Simulation summary

In experiments on BaFe2As2 (Fmmm) at ambient pressure, the volume is 20.28 Å³/atom (100 K, diffraction). Calculations on Ba-122 (BaFe2As2) (I4/mmm) (at 20 GPa) with DFT-PBEsol yield an average volume per atom of 16 Å³ per atom.

Calculations on La4ZrSi2O12 (R-3) (-0.8% biaxial strain in the (0001) plane) with SevenNet-l3i5+D3(BJ) (machine-learned potential) yield an average volume per atom of 12 Å³ per atom.